crystal & space group & system & lab value & functional & remark & result \\
\hline
Sc$_2$S$_2$Se & No. 166 & - & - & HSE06+D3(BJ) & - & calculated smallest direct gap 3.273 eV \\
MnP-type PdSi & Pnma & +2.25% uniaxial strain along [010] & unstrained PdSi (B31, Pnma): band gap 0 eV (a metal, no gap) & DFT-LDA & - & calculated band gap 0.00 eV \\
Sr$_3$Mg$_3$In$_2$Ga & No. 189 & - & - & HSE06 hybrid DFT & - & shear modulus (Hill average) 17.93 GPa; Young's modulus (Hill average) 45.38 GPa; elastic constant C11 49.37 GPa; elastic constant C12 20.61 GPa; elastic constant C13 27.60 GPa; elastic constant C33 40.24 GPa \\
Ta$_4$VMn$_5$ & No. 123 & +1% biaxial strain in the (001) plane & - & DFT (PBEsol) & - & density of states within about 0.2 eV of the Fermi level 0.322 states/eV per atom; energy relative to the unstrained cell 4.620 meV/atom; mean in-plane stress, positive in tension 5.410 GPa \\
SbSBr (antimony sulfide bromide) & No. 156 & - & SbSBr (Pnma): volume 26.75 Å³/atom (diffraction) & rev-vdW-DF2 & - & volume 28.1 Å³ per atom \\
SnSeO & No. 144 & - & - & r2SCAN meta-GGA & - & mean electron effective mass 0.28 electron masses \\
Ti7In4 & R-3m & +1% uniaxial strain along [0001], other dimensions held & - & DFT (PBEsol) & doubtful & largest spin moment on one atom 0.351 μB \\
CrMnAs2 & Pmn21 & -0.5% biaxial strain in the (100) plane & - & PBEsol+DMFT & - & largest lasting moment of a d shell in the paramagnet 1.730 μB; largest instantaneous moment of a d shell 2.485 μB \\
TiTe$_3$ (titanium tritelluride) & No. 123 & -1% biaxial strain in the (110) plane & - & r2SCAN meta-GGA & - & volume 28.4 Å³ per atom \\
NaFeF$_3$ (sodium iron trifluoride) & No. 63 & - & - & DFT (PBEsol) & - & calculated band gap 0.00 eV \\
Ag$_4$Sn$_3$Se$_8$ & No. 166 & -1.6% biaxial strain in the (11-20) plane & - & MACE-MPA-0 (machine-learned potential) & - & energy relative to the unstrained cell -1.646 meV/atom; mean in-plane stress, positive in tension -1.047 GPa \\
Ni$_3$AgIn$_5$ & No. 119 & - & - & WC & - & calculated band gap 0.00 eV \\
CoPdB2 & Pmc21 & - & - & AM05 & doubtful: it includes the strain energy of another functional's geometry & formation energy -0.20 eV per atom \\
Sr$_3$PbH$_2$ & No. 63 & on the lattice of Ca3PbH2 & - & DFT-LDA & doubtful: the gap is so narrow that the bands may be crossed or inverted & calculated smallest direct gap 0.032 eV \\
LaYCo$_2$CSi$_2$ & No. 8 & - & - & DFT (PBEsol) & - & density of states within about 0.2 eV of the Fermi level 0.666 states/eV per atom \\
Mg$_2$SiGeO$_6$ & No. 1 & -0.75% uniaxial strain along [001] & - & HSE06@PBE & - & calculated band gap 2.48 eV \\
MnCu$_2$TeO$_6$ & No. 146 & - & - & HSE06 hybrid DFT & - & net magnetic moment 0.30 μB per atom \\
Heusler TiRu2Al & Fm-3m & - & - & DFT (PBEsol) & - & density of states within about 0.2 eV of the Fermi level 0.911 states/eV per atom; mean Fermi velocity 3.393 10⁵ m/s; shear modulus (Hill average) 100.8 GPa; Young's modulus (Hill average) 263.6 GPa; elastic constant C11 360.1 GPa; elastic constant C12 163.1 GPa \\
TiNbMo3Al3 & Pmm2 & - & - & DFT (PBEsol) & - & density of states within about 0.2 eV of the Fermi level 0.671 states/eV per atom \\
WCoNi$_2$Al$_4$ & No. 123 & - & - & PET-OMat-S (machine-learned potential) & doubtful: it relaxed to a cell whose proportions differ from the given one's by over 8% & bulk modulus 163 GPa \\
Cs6TaNbS8 & P-43m & - & - & HLE17 & - & calculated band gap 2.86 eV \\
Y$_2$NiZn & No. 123 & - & - & DFT (PBEsol) & - & bulk modulus 78 GPa \\
wurtzite aluminium arsenide & No. 186 & +2% uniaxial strain along [0001], other dimensions held & unstrained AlAs (F-43m): electron mass 0.35 m_e (density-of-states, approximate) & rSCAN & - & mean electron effective mass 0.30 electron masses \\
ordered Ba₀.₅Sr₀.₅RhO₃ & No. 156 & +3.6% biaxial strain in the (0001) plane & - & r2SCAN meta-GGA & - & strain normal to the (0001) plane -0.400 % \\